DFT results

Task: estimate the DFT (r2SCAN) result for Y3Co2Si3 (Cmcm, no. 63).
Answer: enthalpy of formation -0.73 eV/atom

Q: What does r2SCAN+U give for Mn2(SO4)3 (R-3, no. 148)?
A: The incompressibility is 44 GPa.

Q: What does r2SCAN+rVV10 give for RbKAl2Cl8 (R-3, no. 148)?
A: The effective mass of conduction electrons within the a–b plane is 0.43 m_0 and the electron effective mass me* along the c direction is 0.46 m_0.

Q: What does hybrid DFT (HSE06) give for Tl2PbMnCl6 (P-1)?
A: The computed min. direct gap is 4.15 eV and the computed band gap with SOC is 3.72 eV.

Task: estimate the DFT (r2SCAN) result for PrAuIn (P-62m, no. 189).
Answer: Im ε_inter at ħω = 0.5 eV 18, Im ε_inter at ħω = 0.75 eV 33, Im ε_inter at ħω = 1 eV 39, Im ε_inter at ħω = 1.25 eV 39, Im ε_inter at ħω = 1.5 eV 30 and Im ε_inter at ħω = 2 eV 24

Task: estimate the DFT (r2SCAN) result for Ca(PF6)F (P-1, no. 2).
Answer: E(VB) − E(VB−1) 0.05 eV

Q: What does r2SCAN+U give for Sr2Fe(CO3)F5 (P21/c)?
A: The E(VB) − E(VB−1) in the spin channel of the valence-band maximum is 0.00 eV.

Q: What does DFT (r2SCAN) give for K2MgO2 (Ibam, no. 72)?
A: The electron occupation of the 3p subshell per potassium atom is 6.0, the occupied K 3p band centre relative to the VBM is -13.04 eV, the electron occupation of the 2p subshell per oxygen atom is 5.5 and the occupied O 2p band centre relative to the VBM is -0.99 eV.

Q: What does r2SCAN+U shifted to the HSE06 gap give for FeInGaF6 (C2, no. 5)?
A: The direct absorption onset at α = 1 μm⁻¹ is 4.68 eV, the computed absorption onset relative to the band gap is 1.04 eV, the direct absorption onset at α = 10 μm⁻¹ is 4.88 eV, the 589 nm absorption coefficient due to k-conserving transitions is 0.00 per μm and the ideal solar cell efficiency for a 0.5 μm thick absorber with direct absorption only is 0.0 %.

Task: estimate the DFT (r2SCAN) result for ordered Ba0.8Sr0.2Mg (P4/mmm, no. 123).
Answer: volume per atom 41.0 Å3/atom

Task: estimate the DFT (r2SCAN) result for NbCuZnIn (Pmmm, no. 47).
Answer: electron occupation of the 4d subshell per niobium atom 4.8, Nb 4d-band center vs. EF (occupied states) -1.73 eV, electron occupation of the 3d subshell per copper atom 9.7, Cu 3d-band center vs. EF (occupied states) -2.79 eV, electron occupation of the 3d subshell per zinc atom 9.9 and Zn 3d-band center vs. EF (occupied states) -7.17 eV

Task: estimate the DFT (r2SCAN) result for ScCrPd4Ga2 (P4/mmm, no. 123).
Answer: enthalpy of formation -0.65 eV/atom

Task: estimate the r2SCAN+rVV10 result for C12H10O4S2 (P-1, no. 2).
Answer: volume per atom 10.1 Å3/atom
When it is measured, the volume is 10.84 Å³/atom (296 K, diffraction).

Task: estimate the DFT (r2SCAN) result for the 193Ir Mössbauer spectrum of Ti5RuIr4 (P4/mmm, no. 123).
Answer: mean isomer shift δ with respect to metallic iridium 1.44 mm/s

Task: estimate the DFT (r2SCAN) result for CaIr4In2Ge4 (I-42m, no. 121).
Answer: zz component of the Ca electric-field-gradient tensor in its principal axis system 1.29 ×10²¹ V/m², ηQ(Ca) 0.00, absolute value of eQV_zz/h at the calcium nucleus 1.27 MHz, frequency of the uppermost Ca NQR line 0.273 MHz, zz component of the In electric-field-gradient tensor in its principal axis system -23.7 ×10²¹ V/m² and ηQ(In) 0.51

Task: estimate the DFT (r2SCAN) result for Ti3MoRu (Cmcm).
Answer: absolute value of eQV_zz/h at the ruthenium nucleus 12.9 MHz and frequency of the uppermost Ru NQR line 3.76 MHz